With GGA-PBEsol, we obtain for Mg3S2Te (P31m, No. 157) a mass density of 2.852 g/cm3, a mean distance to the closest neighbouring atom of 2.494 Å, an a of 7.274 Å, a length of lattice vector c of 6.726 Å and a mean bond length at the Te site for 4-fold coordination of 2.745 Å. Calculations on the Cs3BrI2 (100) surface (Cmmm, No. 65) (9.4 Å film) with PBE0@PBE yield a calculated band-gap energy of 4.94 eV. With LDA, we obtain for PbGe3Se4 (I4/mmm, No. 139) a ΔE_f of -0.26 eV/atom. Calculations on the cubic GeTe (100) surface (Fm-3m, No. 225) (12.0 Å film) with GGA-PBEsol yield a mean distance to the closest neighbouring atom of 2.750 Å, an extent of the slab's atomic coordinates along the surface normal of 9.009 Å and a minimum nearest-neighbour distance of 2.735 Å. Calculations on the ordered AlP0.2As0.6Sb0.2 (010) surface (Imm2, No. 44) (8.2 Å film) with r²SCAN yield an E_vac − E_CBM of 4.19 eV. With GGA-PBE, we obtain for a (100) film of TaGa2Al (about 8 Å thick) a WF of 4.22 eV. With PBE+D3(BJ), we obtain for the point defect V_W⁰ in ordered Mo0.5W0.5Se2 (P-6m2, No. 187) (24-atom cell) (remark: doubtful: the moment doesn't fit the electron count, so bands are partly filled on this k-mesh) a net spin magnetic moment per cell of 0.750 μ_B and a maximum local spin moment of 0.097 μ_B. With HSE06@PBE, we obtain for the (10-10) surface of CsTlI2 (P-3m1) (4.5 Å film) an ionization potential of 5.93 eV. Calculations on the (100) surface of TiMoCu2 (Pmn21) (8.8 Å film) with EAM (force field) yield a surface formation energy of 1.35 J m⁻². With GGA-PBEsol, we obtain for the Ti2Ni (111) surface (Fm-3m, No. 225) (16.7 Å film) a surface formation energy of 1.57 J m⁻². With GGA-PBEsol, we obtain for the AlCd (10-10) surface (R-3m, No. 166) (6.0 Å film) a mean distance to the closest neighbouring atom of 2.891 Å, an extent of the slab's atomic coordinates along the surface normal of 5.314 Å and a minimum nearest-neighbour distance of 2.826 Å. Calculations on β-WP2 with GGA-PBEsol yield an a of 3.148 Å, a unit-cell edge length b of 11.14 Å and a length of lattice vector c of 4.954 Å. Experimentally, it has a = 3.168, b = 11.165, c = 4.975 Å (295 K, X-ray diffraction, on the paper's own axes).